cubic Ti<sub>3</sub>InN (Pm-3m), uniaxial [001] strain of -1.6% by WC → volume per atom 14.3 Å3/atom
orthorhombic Lu<sub>2</sub>ZnGe<sub>2</sub> (Immm), in the Lu<sub>2</sub>ZnSi<sub>2</sub> lattice by BLYP → DOS near E<sub>F</sub> (about ±0.2 eV) 0.618 states/eV per atom
tetragonal WAl<sub>8</sub> (I4/mmm), +1% (001) biaxial strain by HSE → DOS near E<sub>F</sub> (about ±0.2 eV) 0.417 states/eV per atom, energy relative to the unstrained structure 1.637 meV per atom, mean in-plane stress σ<sub>∥</sub> (positive = tensile) 1.685 GPa
36H-SiC (P3m1) by MEAM (force field) → volume per atom 10.4 Å3/atom [measured: volume = 10.33 Å³/atom (diffraction)]